{"formula": "AgZnPS₄", "sg": "I4̄, No. 82", "xc": "RPA@r2SCAN", "remark": "doubtful: it includes the strain energy of another functional's geometry", "ΔH_f [eV/atom]": -0.54}
{"formula": "NaHF₂ (sodium bifluoride)", "sg": "Pnnm, No. 58", "measured": "NaHF2 (R-3m): formation enthalpy -920.5 kJ/mol (298.15 K, evaluated thermochemical table)", "xc": "SCAN+rVV10", "remark": "doubtful: it includes the strain energy of another functional's geometry", "ΔH_f [eV/atom]": -2.42}
{"formula": "Hg2Zn3Se5", "sg": "Imm2", "xc": "DFT-HSE06", "ΔH_f [eV/atom]": -0.64}
{"formula": "Zr₈C₄N", "sg": "R3̄m, No. 166", "xc": "r2SCAN+SOC", "remark": "doubtful: it includes the strain energy of another functional's geometry", "ΔH_f [eV/atom]": -1.04}
{"formula": "Ba₂SrLa₄O₉", "sg": "R3, No. 146", "xc": "DFT-HSE06", "ΔH_f [eV/atom]": -3.19}
{"formula": "Cu₂CrS₄", "sg": "P4̄2m, No. 111", "xc": "DFT (LDA)", "ΔH_f [eV/atom]": -0.47}
{"formula": "AlGa3Sb2As2", "sg": "Amm2", "xc": "DFT-PBEsol", "ΔH_f [eV/atom]": -0.14}
{"formula": "TiV₂Ir", "sg": "F4̄3m, No. 216", "xc": "TM", "remark": "doubtful: it includes the strain energy of another functional's geometry", "ΔH_f [eV/atom]": -0.48}
{"formula": "CaH₂F₄", "sg": "Fddd, No. 70", "xc": "DFT-r2SCAN", "ΔH_f [eV/atom]": -2.81}
{"formula": "Bi₅SbS₂Te₇", "sg": "Cm, No. 8", "xc": "r2SCAN+rVV10", "remark": "doubtful: it includes the strain energy of another functional's geometry", "ΔH_f [eV/atom]": -0.26}
{"formula": "MgAl₂Se₄", "sg": "I4̄2m, No. 121", "xc": "PET-OMat-S+D3(BJ) (machine-learned potential)", "ΔH_f [eV/atom]": -0.94}
{"formula": "WIr₂Al₈", "sg": "Immm, No. 71", "xc": "TM", "remark": "doubtful: it includes the strain energy of another functional's geometry", "ΔH_f [eV/atom]": -0.47}